Computed values

In₂Al₅As₄P₃ [#160] by PBE0+SOC => computed E_gap 2.1 eV
WV3N4 [Cmm2] by HSE12+SOC => computed E_gap 0.0 eV
1T-HfS2 [P-3m1] by LC-ωPBE => computed E_gap 6.6 eV; vs experiment: band gap 2.06 eV (20 K, transmittance and thermoreflectance)
Ba2ZrFeO6 [Fm-3m] by optB86b-vdW+SOC => computed E_gap 0.0 eV